DFT results

Compound, Space group, Theory, Result, lab value
eta-AuSn4, Ccce, DFT (r2SCAN), lattice constant a 6.492 Å; lattice constant b 12.04 Å; lattice constant c 6.536 Å; density 8.737 g/cm³; mean distance to the nearest neighbour 2.893 Å; mean distance from Au to its 8 nearest neighbours 2.898 Å, "a = 6.547, b = 11.757, c = 6.496 Å (X-ray diffraction, on the paper's own axes); AuSn4 (η, PtSn4 type, Aea2): density = 9.2 g/cm³"
L12 PtCu3, -, DFT (r2SCAN), lattice constant a 3.689 Å; density 12.76 g/cm³; mean distance to the nearest neighbour 2.608 Å; mean distance from Cu to its 12 nearest neighbours 2.608 Å, a = 3.717 Å (cubic)